Within MACE-MPA-0 (machine-learned potential), TiCoCu (Cmcm) is found to have a mean atomic volume of 13 Å^3/atom.
MgZn4S3Se2 (R3m) was studied in HSE06, where its calculated lowest direct bandgap equals 2.553 eV and its orientationally averaged effective hole mass (harmonic average) equals 0.430 m0.
Within AM05, Y2Sc2InN5 (Immm) is found to have a calculated band gap of 0.5 eV.
Within r2SCAN+rVV10, SrIrIn (Pnma) is found to have a mean atomic volume of 23 Å^3/atom.
NaSbS2 (C2/m) (-1.5% biaxial strain in the (001) plane) was studied in HSE06@PBE, where its calculated lowest direct bandgap equals 0.757 eV. As measured, NaSbS2 (alloy, Fm-3m) has a smallest direct gap of 2.0 eV (film, optical absorption).
Ba3In2O6 (I4/mmm) ((001) plane strained biaxially by -2.4%) was studied in PBEsol, where its strong optical absorption onset E_onset at 10 μm⁻¹ equals 3.843 eV, its k at 589 nm equals 0.379, its n at 193 nm equals 2.313 and its k at 193 nm equals 1.251.
MnFeRhGe (F-43m) (-2.4% biaxial strain in the (111) plane) was studied in HSE06, where its calculated band gap equals 0.0 eV.
Within MACE-MPA-0 (machine-learned potential), RuCuZn2 (Fm-3m) is found to have a mean atomic volume of 13 Å^3/atom.
SrPd2SnP (I4mm) (-2.4% biaxial strain in the (001) plane) was studied in MS2, where its N(E) within ~0.2 eV of E_F equals 0.488 states/eV per atom.
Within revTPSS, Ru2NiGe2 (I4mm) (remark: doubtful: the average over energy may be far from the value at the Fermi level itself, and can even change the other way) is found to have a N(E) within ~0.2 eV of E_F of 0.892 states/eV per atom.
Ba2FePbO6 (P4/mmm) was studied in MACE-MPA-0 (machine-learned potential), where its second-order elastic constant C44 equals 53.67 GPa, its ν_VRH equals 0.267, its longitudinal wave speed c_L in a polycrystal equals 5.061 km/s, its transverse sound velocity v_t of the polycrystalline aggregate equals 2.856 km/s and its θ_D from elastic constants equals 385.4 K.
ScHfIrCo (F-43m) (+2% biaxial strain in the (110) plane) was studied in PBEsol, where its crystal density equals 12.15 g/cm3, its mean distance to the closest neighbouring atom equals 2.723 Å, its smallest first-neighbour distance of cobalt equals 2.719 Å, its distance from cobalt to the furthest atom in its first coordination sphere equals 2.805 Å and its out-of-plane strain ε_⊥ for the (110) orientation equals -2.000 %.
TiNi2Al (Fm-3m) ((001) plane strained biaxially by +1.6%) was studied in LAK, where its calculated band gap equals 0.0 eV. In the lab, unstrained TiNi2Al (Heusler, Fm-3m) shows a band gap of 0 eV (a metal, no gap).
Within HSE06, Nb3Cr (P6_3/mmc) is found to have a N(E) within ~0.4 eV of E_F of 0.536 states/eV per atom and an energy per atom referenced to the C2/m structure of 89.26 meV/atom.
Within HISS, TiSiGe (Amm2) (+0.75% biaxial strain in the (010) plane) is found to have a N(E) within ~0.2 eV of E_F of 0.155 states/eV per atom, an E_strained − E_unstrained of 1.498 meV/atom and an average in-plane normal stress (+ tensile, − compressive) of 2.140 GPa.
Within N12, Cs2SeI6 (Fm-3m) (remark: without LO-TO splitting) is found to have a highest phonon wavenumber at q = 0 (without LO–TO splitting) of 171 cm-1.
Within PBEsol, mu-phase Ta7Ni6 is found to have a N(E) within ~0.4 eV of E_F of 0.933 states/eV per atom.
Sc2In2N3F3 (C2) was studied in r2SCAN, where its E_f equals -2.0 eV/atom.
BaCuSO (Pmmm) (uniaxially strained by +1.5% along [001]) was studied in r2SCAN, where its distance from sulfur to the furthest atom in its first coordination sphere equals 2.172 Å.
HfMnIrGe (F-43m) (in the TiMnIrGe lattice) was studied in MACE-MPA-0+D3(BJ) (machine-learned potential), where its bulk modulus B_0 equals 285 GPa.
1T-ZrTe2 (P-3m1) (strained +1.2% in shear between [11-20] and [1-100]) was studied in rev-vdW-DF2, where its calculated band gap equals 0.0 eV.
tetragonal CHN (under 1 GPa) was studied in HSE06+D3, where its calculated band gap equals 8.1 eV.
FeNi4Cu2 (C2/m) was studied in r2SCAN, where its magnetic moment per atom equals 0.8 μ_B/atom.
Within r2SCAN, ScSe2 (Pmmn) (remark: doubtful: the cell's symmetry or starting geometry may have kept it from a lower structure) is found to have a mean distance to the closest neighbouring atom of 2.791 Å, a cell parameter a of 3.937 Å and a unit-cell parameter b of 3.940 Å.
ZnSe (I4/m) was studied in HSE06, where its calculated band gap equals 2.4 eV. When ZnSe (phase not stated) is measured, the band gap is 2.7 eV (300 K, direct; zincblende and wurtzite not distinguished).
Within r2SCAN, AgSn2InTe4 (P2/m) ((100) plane strained biaxially by +1.5%) is found to have a N(E) within ~0.2 eV of E_F of 0.379 states/eV per atom, an E_strained − E_unstrained of 2.430 meV/atom and an average in-plane normal stress (+ tensile, − compressive) of 0.927 GPa.
Within rev-vdW-DF2, La2SiBr2 (P-3m1) (remark: without LO-TO splitting) is found to have a highest phonon wavenumber at q = 0 (without LO–TO splitting) of 277 cm-1.
CoGe2 (P4_2/mnm) ((001) plane strained biaxially by +3%) was studied in r2SCAN+SOC, where its N(E) within ~0.2 eV of E_F equals 0.550 states/eV per atom.
Within optB88-vdW, La8Sb3As2S3 (C2/m) (+1% uniaxial strain along [001]) is found to have a N(E) within ~0.4 eV of E_F of 0.402 states/eV per atom.
CaGe4O9 (C2) was studied in HSEsol, where its calculated lowest direct bandgap equals 5.035 eV.
Tl2RbAsF6 (Fm-3m) was studied in PET-MAD-S 1.6 (machine-learned potential), where its E_f equals -2.1 eV/atom.
BaP2O4H4 (Ccce) (+0.5% uniaxial strain along [001]) was studied in r2SCAN+D4, where its orientationally averaged effective hole mass (harmonic average) equals 1.510 m0.